First-principles data

Formula & Space group & Case & Functional & Remark & Result & experimental value \\
\hline
Ni3CuAl4 & P4/mmm & +3% uniaxial strain along [001], other dimensions held & PET-OMat-S (machine-learned potential) & - & E$_{strained}$ − E$_{unstrained}$ 5.978 meV atom⁻¹; uniaxial tensile stress (negative in compression) 4.969 GPa & - \\
NbWS$_{2}$Se$_{2}$ & - & 2D slab, uniaxial strain ε$_{xx}$ = +1%, x ∥ shortest lattice vector & DFT-PBEsol & - & a-axis length 3.328 Å; b lattice parameter 5.703 Å; mean nearest-neighbour (NN) spacing 2.453 Å; thickness between the outermost atoms 3.239 Å; minimum first-shell distance around W 2.393 Å; maximum first-shell bond length around tungsten 2.546 Å & - \\
ZnGeSn2P4 & I-4 & - & PET-MAD-S 1.6 (machine-learned potential) & - & cell volume per atom 23.3 Å3/atom & - \\
γ-copper(I) iodide & F$\bar{4}$3m & - & PBEsol+D3(BJ) & doubtful & polycrystalline longitudinal elastic wave velocity v$_{l}$ 3.887 km/s; isotropic aggregate V$_{S}$ 1.606 km/s; Debye temperature derived from elastic moduli 184.7 K & longitudinal speed of sound = 2.797 km/s (zincblende, single crystal, 300 K, Hill average of single-crystal constants, ultrasonic pulse), Debye temperature = 181 K (zincblende) \\
intermetallic Al$_{2}$Ru & Fm$\bar{3}$m & - & rSCAN & - & N(E) within ~0.2 eV of E$_{F}$ 0.395 states/eV per atom; mean Fermi velocity ⟨v$_{F}$⟩ 7.972 10⁵ m/s & - \\
magnesium copper phosphide (MgCuP) & Pnma & - & SevenNet-l3i5 (machine-learned potential) & - & frequency of the lowest Γ-point optical mode (negative values denote imaginary frequencies) 70.91 1/cm & - \\
intermetallic CoAg$_{2}$Cu & R3m & - & TPSS & - & N(E) within ~0.2 eV of E$_{F}$ 0.610 states/eV per atom; mean Fermi velocity ⟨v$_{F}$⟩ 4.707 10⁵ m/s; spin polarization around the Fermi energy -52.05 %; max. atomic spin moment m$_{s}$ 1.820 μB & - \\
SrCaAl4Si4 & P2/m & -1% biaxial strain in the (001) plane & DFT-PBE & - & E$_{strained}$ − E$_{unstrained}$ 2.078 meV atom⁻¹; mean in-plane normal stress in the tension-positive convention -1.563 GPa & - \\
intermetallic CoPd$_{3}$Ni$_{2}$ & C2/m & -1.5% [001] uniaxial strain & DFT (LDA) & - & total magnetic moment per atom 0.69 μB/atom & - \\
tantalum niobium carbide (TaNbC) & P3m1 & +2.4% [1$\bar{1}$00] uniaxial strain, lateral dimensions fixed & DFT-PBE & - & mean nearest-neighbour (NN) spacing 2.201 Å; minimum first-shell distance around Nb 2.200 Å; maximum first-shell bond length around niobium 2.235 Å & - \\
intermetallic MoWCo$_{4}$ & F$\bar{4}$3m & - & WC & - & N(E) within ~0.2 eV of E$_{F}$ 1.702 states/eV per atom; spin polarization around the Fermi energy -8.06 %; max. atomic spin moment m$_{s}$ 0.228 μB & - \\
yttrium nitride & Fm$\bar{3}$m & constrained to the ScN lattice & DFT-PBE & - & arithmetic mean of the Voigt and Reuss shear moduli 191.0 GPa; Young's modulus (Voigt–Reuss–Hill average) 494.5 GPa; elastic stiffness c11 865.5 GPa; elastic stiffness c12 170.0 GPa; elastic stiffness c44 124.8 GPa; Poisson's ratio (Hill) 0.295 & - \\
Cs2TiBrI5 & I4mm & - & DFT (LDA) & - & cell volume per atom 36.5 Å3/atom & - \\
rock-salt silicon carbide & - & - & BLYP & - & computed bandgap 0.00 eV & SiC (4H, P63mc): band gap = 3.2 eV (scanning tunnelling spectroscopy) \\
tin silicide (SnSi$_{9}$) & I$\bar{4}$ & - & SevenNet-0 (machine-learned potential) & - & bulk modulus 79 GPa & - \\
CuGaS2 & R3m & - & revPBE+D3(BJ) & - & E$_{form}$ -0.58 eV/atom & - \\
HfZr2TiO8 & I-42m & -3% uniaxial strain along [100] & DFT-PBE & - & computed E$_{g}$^dir 3.619 eV & - \\
ZnGa$_{6}$SiN$_{8}$ & P$\bar{4}$2m & applied [110]–[001] shear of +2.4% & AM05 & - & CBM effective mass 0.19 m0 & - \\
SnGe$_{3}$Se$_{2}$Te$_{2}$ & Pm & - & DFT (LDA) & - & frequency of the lowest Γ-point optical mode (negative values denote imaginary frequencies) 23.24 1/cm & - \\
niobium platinum sulfide (NbPtS$_{4}$) & P2/m & under 1 GPa pressure & PBE+D3(BJ) & - & cell volume per atom 18.3 Å3/atom & - \\
HfTiBr$_{5}$Cl$_{3}$ & P1 & - & HSEsol & - & computed E$_{g}$^dir 2.857 eV & - \\
copper magnesium sulfide (CuMgS$_{2}$) & P$\bar{6}$m2 & - & MACE-MPA-0 (machine-learned potential) & - & frequency of the lowest Γ-point optical mode (negative values denote imaginary frequencies) -215.0 1/cm & - \\
rock-salt vanadium carbide & - & - & DFT (LDA) & - & N(E) within ~0.2 eV of E$_{F}$ 0.535 states/eV per atom; mean Fermi velocity ⟨v$_{F}$⟩ 4.853 10⁵ m/s; arithmetic mean of the Voigt and Reuss shear moduli 234.8 GPa; Young's modulus (Voigt–Reuss–Hill average) 574.6 GPa; elastic stiffness c11 741.5 GPa; elastic stiffness c12 148.5 GPa & shear modulus = 157 GPa (298 K), Young's modulus = 430 GPa (polycrystal, ultrasonic) \\
KTaO$_{2}$S & P4mm & - & PET-OMat-S (machine-learned potential) & - & arithmetic mean of the Voigt and Reuss shear moduli 38.86 GPa; Young's modulus (Voigt–Reuss–Hill average) 97.39 GPa; elastic stiffness c11 173.6 GPa; elastic stiffness c12 71.64 GPa; elastic stiffness c13 35.79 GPa; elastic stiffness c33 59.45 GPa & - \\